Simulation summary

formula & space group & case & experiment & theory & remark & result \\
\hline
tetragonal BiSF & P4/nmm, #129 & lattice parameters set to YSF values & - & DFT-PBEsol & - & isotropic shear modulus μ (Hill approximation) 59.64 GPa; E$_{Hill}$ 159.6 GPa; elastic stiffness c11 229.7 GPa; elastic stiffness c12 133.6 GPa; elastic stiffness c13 126.9 GPa \\
CaBiS2Br & C2/m & - & - & DFT-r2SCAN & - & conduction-band effective mass 0.41 m0 \\
orthorhombic Cr$_3$CP & Cmcm, #63 & AFM, alternating (100) planes & - & DFT-r2SCAN & - & mean atomic volume 11.5 Å³ per atom \\
tetragonal CoPt$_3$Al$_2$ & P4mm, #99 & - & - & DFT-r2SCAN & doubtful & magnetic moment 0.22 μB/atom \\
monoclinic ordered In$_{0.75}$Al$_{0.25}$As & Pm, #6 & P1-ordered, unlike-pair fraction 42% & - & DFT (LDA) & doubtful: it includes the strain energy of another functional's geometry & ΔE relative to the Cm configuration -2.477 meV atom⁻¹ \\
full-Heusler MnCo$_2$Ge & - & (001) plane strained biaxially by -1.5% & - & DFT-PBEsol & - & density 9.127 g/cm3; average distance from each atom to its closest neighbor 2.439 Å; minimum first-shell distance around Ge 2.439 Å; largest Ge–ligand distance in the first coordination shell 2.439 Å; relative change in the (001) interplanar spacing 1.908 % \\
RbCuC2 & P42/mmc & - & volume = 25.13 Å³/atom (diffraction) & DFT-r2SCAN & - & mean atomic volume 25.0 Å³ per atom \\
Ni5Co2Ag4 & Cm & - & - & EAM (force field) & - & mean atomic volume 13.6 Å³ per atom \\
Zr3Pd5 & P4/mmm & on the lattice of Ti3Pd5 & - & DFT-r2SCAN & - & elastic stiffness c33 396.5 GPa; elastic stiffness c44 82.84 GPa; Poisson's ratio (Voigt–Reuss–Hill average) 0.398 \\
monoclinic Ca$_2$PtRhSi$_2$ & P2$_1$/m, #11 & (001) plane strained biaxially by -0.75% & - & DFT-r2SCAN & - & calculated band gap 0.00 eV \\
orthorhombic Nb$_6$Cr$_5$Ni & Immm, #71 & uniaxial [001] strain of -2.4% & - & DFT-PBEsol & - & density of states N(E) averaged over approximately E$_F$ ± 0.4 eV 0.940 states/eV per atom; strain energy per atom 3.850 meV atom⁻¹; uniaxial normal stress (compression negative) -3.827 GPa \\
tetragonal TiCo$_4$Al$_3$ & I4/mmm, #139 & pressure: 9 GPa & - & EAM (force field) & - & mean atomic volume 12.7 Å³ per atom \\
UCu2Sn2 & P4/nmm & - & - & DFT-HSE06 & - & density of states N(E) averaged over approximately E$_F$ ± 0.2 eV 0.292 states/eV per atom; spin polarization near the Fermi level 18.09 %; largest on-site spin moment 2.755 Bohr magnetons \\
monoclinic Sb$_2$STe$_2$ & P2/m, #10 & uniaxial [010] strain of +1% & - & r²SCAN+rVV10 & - & mean atomic volume 30.3 Å³ per atom \\
PbIn2SnO6 & R-3 & - & - & DFT-PBEsol & - & elastic stiffness c33 120.0 GPa; elastic stiffness c44 29.06 GPa; Poisson's ratio (Voigt–Reuss–Hill average) 0.294; longitudinal sound speed in the polycrystalline material 4.781 km s⁻¹; v$_t$ (polycrystal) 2.583 km s⁻¹; Debye characteristic temperature from elastic data 342.3 K \\
FeCd2SeTe2 & C2/m & on the lattice of FeGe2SeTe2 & - & PBEsol+DMFT & doubtful: the cell's symmetry or starting geometry may have kept it from a lower structure & maximum long-time d-shell magnetic moment in the paramagnetic phase 2.646 Bohr magnetons; maximum equal-time d-shell moment 2.794 Bohr magnetons \\